{"formula": "rhombohedral CrBr3", "case": "uniaxial strain ∥ [1-100]: -1.5%", "xc": "rev-vdW-DF2", "volume per atom [Å^3/atom]": 26.0, "experimental value": "unstrained CrBr3 (R-3): volume = 25.74 Å³/atom (diffraction)"}
{"formula": "In4Te2SeS", "sg": "P3m1", "case": "biaxial ε∥ = +3%, (0001) plane", "xc": "PBE+D3(BJ)", "strain energy [meV/atom]": 10.49, "average in-plane stress (tensile positive) [GPa]": 1.716}
{"formula": "WMoO6", "sg": "P4/mmm", "xc": "DFT-PBE", "stiffness matrix element C33 [GPa]": 575.2, "stiffness matrix element C44 [GPa]": 66.33}
{"formula": "ZrSeTe", "case": "two-dimensional crystal", "xc": "DFT-PBE", "formation energy per atom [eV per atom]": -1.12}
{"formula": "ScCu2GaO4", "sg": "P-3m1", "xc": "DFT-PBE", "CBM effective mass [m_e]": 0.46}
{"formula": "BaCaSn2O6", "sg": "Pmm2", "xc": "DFT-PBEsol", "CBM effective mass [m_e]": 0.19}
{"formula": "marcasite-type NiAs2", "case": "biaxial ε∥ = +2.4%, (001) plane", "xc": "rev-vdW-DF2", "near-Fermi-level density of states (DOS, window half-width ≈ 0.2 eV) [states/eV per atom]": 0.440, "strain energy [meV/atom]": 10.78, "average in-plane stress (tensile positive) [GPa]": 3.812}
{"formula": "Hf5NbN6", "sg": "C2/m", "xc": "DFT-PBEsol", "near-Fermi-level density of states (DOS, window half-width ≈ 0.4 eV) [states/eV per atom]": 0.294}
{"formula": "Y3CF5", "sg": "P-62m", "case": "at a pressure of 4 GPa", "xc": "PET-OMAD-S (machine-learned potential)", "volume per atom [Å^3/atom]": 13.5}
{"formula": "MgCd2ZnO4", "sg": "P3m1", "xc": "MACE-MPA-0 (machine-learned potential)", "formation energy per atom [eV per atom]": -1.61}
{"formula": "Ag", "sg": "C2/m", "case": "+2.4% biaxial strain in the (001) plane", "xc": "EAM (force field)", "strain energy [meV/atom]": 4.000, "average in-plane stress (tensile positive) [GPa]": 1.448}
{"formula": "TiGeSi", "sg": "Fdd2", "case": "+2.4% [100]/[001] shear strain", "xc": "DFT (LDA)", "near-Fermi-level density of states (DOS, window half-width ≈ 0.2 eV) [states/eV per atom]": 0.355, "strain energy [meV/atom]": 2.922, "shear component of the stress tensor [GPa]": 2.735}
{"formula": "Ti2MoNbRu4", "sg": "Pmmm", "xc": "DFT-r2SCAN", "formation energy per atom [eV per atom]": -0.43}
{"formula": "GeBi2STe3", "case": "sheet, +4.5% uniaxial strain in its plane, at right angles to a shortest lattice vector", "xc": "DFT (LDA)", "⟨dNN⟩ [Å]": 2.888, "thickness excluding van der Waals radii [Å]": 10.31, "distance from germanium to the closest atom in its first coordination shell [Å]": 2.781, "largest Ge–ligand distance in the first coordination shell [Å]": 3.051, "lateral strain ε_lat (in-plane) [%]": -0.981}
{"formula": "In8Se5S3", "sg": "P3m1", "xc": "RPBE+D3", "remark": "doubtful: it includes the strain energy of another functional's geometry", "formation energy per atom [eV per atom]": -0.58}
{"formula": "TaSbO5", "sg": "Pm", "xc": "GW (G0W0@PBE)", "calculated band gap Eg [eV]": 3.00}
{"formula": "alpha-cristobalite SiO2", "sg": "P41212", "xc": "DFT (LDA)", "volume per atom [Å^3/atom]": 13.9, "experimental value": "volume = 14.36 Å³/atom (301 K, diffraction)"}
{"formula": "CuPt-ordered In2PAs", "case": "uniaxial strain ∥ [0001]: +1%", "xc": "PBE+D3(BJ)", "volume per atom [Å^3/atom]": 27.4}
{"formula": "beta-CuAlO2", "xc": "PW91", "remark": "doubtful", "hole effective mass (harmonic mean over directions) [m_e]": 5.760, "experimental value": "CuAlO2 (delafossite 3R, R-3m): hole mass = 0.9 m_e (single crystal, in the basal plane, 300 K, ARPES)"}
{"formula": "Na12In2CuAgO8", "sg": "Amm2", "xc": "MACE-MPA-0 (machine-learned potential)", "remark": "without LO-TO splitting", "highest optical phonon frequency at Γ [cm^-1]": 589}
{"formula": "TiMo", "sg": "Pm-3m", "xc": "SevenNet-0 (machine-learned potential)", "shear modulus (VRH average) [GPa]": 35.09, "Young's modulus E in the Hill approximation [GPa]": 99.25, "stiffness matrix element C11 [GPa]": 250.1, "stiffness matrix element C12 [GPa]": 163.8, "stiffness matrix element C44 [GPa]": 30.55, "νH": 0.414}
{"formula": "fergusonite YTaO4", "sg": "C2/c", "xc": "DFT-PBE", "remark": "doubtful: it includes the strain energy of another functional's geometry", "relative energy E_rel (reference: P-4m2 structure) [meV/atom]": -248.4}
{"formula": "SbBN2", "sg": "R3m", "xc": "PET-OMat-S (machine-learned potential)", "stiffness matrix element C11 [GPa]": 340.3, "stiffness matrix element C12 [GPa]": 154.5, "stiffness matrix element C13 [GPa]": 15.42, "stiffness matrix element C33 [GPa]": 161.5, "stiffness matrix element C44 [GPa]": -14.88}
{"formula": "HfSTe", "case": "two-dimensional crystal, in-plane εxx = εyy = -0.5%", "xc": "DFT-PBEsol", "lowest Γ-point phonon frequency excluding acoustic modes (imaginary reported as negative) [cm^-1]": 92.14}
{"formula": "rocksalt InN", "sg": "Fm-3m", "case": "uniaxial strain ∥ [001]: -0.75%", "xc": "DFT-r2SCAN", "lowest Γ-point phonon frequency excluding acoustic modes (imaginary reported as negative) [cm^-1]": 273.2}
{"formula": "Cu2InAlO4", "sg": "C2/m", "case": "uniaxial strain ∥ [100]: +1%", "xc": "DFT-PBEsol", "volume per atom [Å^3/atom]": 11.8}
{"formula": "TaS2", "case": "two-dimensional crystal", "xc": "DFT-PBE", "near-Fermi-level density of states (DOS, window half-width ≈ 0.2 eV) [states/eV per atom]": 0.748}
{"formula": "MgPbGe2N4", "sg": "Cm", "case": "at a pressure of 2 GPa", "xc": "DFT-PBE", "CBM effective mass [m_e]": 0.57}
{"formula": "2H-SiC", "sg": "P63mc", "case": "uniaxial strain ∥ [0001]: -0.5%", "xc": "MACE-MPA-0+D3(BJ) (machine-learned potential)", "strain energy [meV/atom]": 0.507, "σ (uniaxial, tension positive) [GPa]": -3.160}
{"formula": "AuCu5Sn6", "sg": "P-3m1", "case": "at a pressure of 8 GPa", "xc": "DFT-r2SCAN", "volume per atom [Å^3/atom]": 17.9}
{"formula": "La4Zr3O12", "sg": "R-3", "case": "biaxial ε∥ = -1%, (0001) plane", "xc": "MACE-MPA-0 (machine-learned potential)", "volume per atom [Å^3/atom]": 14.0}
{"formula": "TaAlN2", "sg": "P-6", "xc": "PET-OMat-S (machine-learned potential)", "remark": "without LO-TO splitting", "highest optical phonon frequency at Γ [cm^-1]": 682}